Calculated properties

At the r2SCAN level, GaBO₃ in C2/m shows a volume per atom of 8.1 Å3/atom. In the lab, GaBO3 (R-3c) shows a volume of 8.53 Å³/atom (100 K, diffraction).
At the r2SCAN+rVV10 level, YTaF₈ in P2₁/c shows a volume per atom of 12.3 Å3/atom.
At the r2SCAN level, Tl₅Y₃S₁₂ in C2/m shows a volume per atom of 26.6 Å3/atom.
According to r2SCAN+U, SrRuO(O₂)₂ in P4/mcc has a volume per atom of 12.2 Å3/atom.
According to r2SCAN+U, HoCdMnScO₆ in Pm has a volume per atom of 11.2 Å3/atom.
At the HSE06 level, Rb₂K₃Ag₄TbCu₄F₃₂ in P4 shows a volume per atom of 16.8 Å3/atom.
According to r2SCAN, Ga2MoO6 in C2 has a volume per atom of 10.8 Å3/atom.
At the r2SCAN level, SrYGaTe₄ in P3̄1m shows a volume per atom of 37.7 Å3/atom.
According to r2SCAN, Ge₃N₄ in Cm has a volume per atom of 14.7 Å3/atom.
At the r2SCAN+rVV10 level, NbSeO₄ in Pnma shows a volume per atom of 14.1 Å3/atom.
According to r2SCAN, HfWRu in P2₁/m has a volume per atom of 16.5 Å3/atom.
At the r2SCAN level, ordered In₂.₅Al₀.₅O₂ in C2/m shows a volume per atom of 16.5 Å3/atom.